Q: What does PET-OMAD-S (machine-learned potential) give for Ge3Se4O2 (space group P1) (+2.4% biaxial strain in the (010) plane)?
A: The volume per atom is 23.3 Å3/atom.

Task: estimate the DFT-LDA result for Cd4HgS4Te (space group Imm2).
Answer: volume per atom 26.1 Å3/atom

Q: What does PET-MAD-S 1.6 (machine-learned potential) give for ordered Hf0.5Zr0.5B2 (space group Pmmm, No. 47) (superlattice period 1 + 1)?
A: The volume per atom is 10.0 Å3/atom.

Q: What does DFT (PBEsol) give for Cd3ZnO4 (space group P-43m)?
A: The volume per atom is 14.9 Å3/atom.

Task: estimate the DFT (PBEsol) result for Au6LiAg (space group Cmmm, No. 65) (uniaxially strained by +1.5% along [010]).
Answer: volume per atom 16.5 Å3/atom

Task: estimate the DFT-LDA result for AsB3O6 (space group C2).
Answer: volume per atom 10.3 Å3/atom

Q: What does PET-MAD-S 1.6 (machine-learned potential) give for Sn2Pt2S7Te (space group Cm)?
A: The volume per atom is 23.3 Å3/atom.

Q: What does PET-OMAD-S (machine-learned potential) give for SrIn4Bi2 (space group C2/m, No. 12)?
A: The volume per atom is 28.5 Å3/atom.

Q: What does DFT-LDA give for ordered LiCl0.5I0.5 (space group I-42d, No. 122) (ε_biax = +3% in the (001) plane)?
A: The volume per atom is 25.0 Å3/atom.

Q: What does EAM (force field) give for CoAu5 (space group Cmmm) (remark: not the ground state; doubtful: it relaxed to a cell whose proportions differ from the given one's by over 8%)?
A: The volume per atom is 16.0 Å3/atom.

Q: What does GFN1-xTB (tight binding) give for InGa2Al2P5 (space group Imm2)?
A: The volume per atom is 22.6 Å3/atom.

Task: estimate the DFT (PBEsol) result for Zr2MoAg (space group P4/mmm, No. 123).
Answer: volume per atom 18.8 Å3/atom

Q: What does HSE06 hybrid DFT give for InGa4P2As3 (space group R3m, No. 160) (at 4 GPa)?
A: The volume per atom is 21.9 Å3/atom.

Task: estimate the r2SCAN meta-GGA result for L12 TiIr3 (at 10 GPa).
Answer: volume per atom 13.9 Å3/atom
Experimentally, TiIr3 (Pm-3m) at ambient pressure has a volume of 14.21 Å³/atom (diffraction).

Task: estimate the DFT (PBEsol) result for Sc2O2S (space group P-3m1).
Answer: volume per atom 13.2 Å3/atom
In the lab, Sc2O2S (P63/mmc) shows a volume of 13.43 Å³/atom (diffraction).

Q: What does PET-OMat-S (machine-learned potential) give for Pd5Ag3 (space group Cmmm, No. 65)?
A: The volume per atom is 16.2 Å3/atom.